formula	symmetry	system	functional	remark	result	experimental value
TiZr2HfO8	C222	+2% (001) biaxial strain	r²SCAN	doubtful	directionally averaged hole effective mass (harmonic mean) 3.457 mₑ	-
Zn6S5Se	P3m1	-	PBE	-	mean atomic volume 20.7 Å³/atom	-
MgBaNa2PNO8	P3	-	PBE	-	calculated smallest direct gap 4.538 eV	-
Cu3Ni	Fm-3m	-	PBE	-	ΔHf 0.05 eV/atom	-
4H-silicon carbide	-	P63mc symmetry prior to optimization	PET-OMat-S (machine-learned potential)	-	relative energy vs. the P3m1 polymorph 0.71 meV atom⁻¹	-
B31 nickel monosilicide	-	-	PBEsol	-	lattice constant a 5.119 Å; cell length b 3.350 Å; unit-cell parameter c 5.508 Å; density 6.102 g cm⁻³; nearest-neighbor distance averaged over all atoms 2.265 Å; minimum first-shell coordination distance d_min of Ni 2.265 Å	a = 5.18, b = 3.34, c = 5.62 Å (diffraction, on the paper's own axes), density = 5.86 g/cm³ (B31 (MnP type))
Zn2SSe	P-4m2	-	CHGNet 0.3.0+D3(BJ) (machine-learned potential)	-	lowest ω_opt(Γ) (< 0 if imaginary) 87.66 cm-1	-
Zn3Fe8VO16	P-4m2	-	PBE+U	-	magnetization M 1.32 μB per atom	-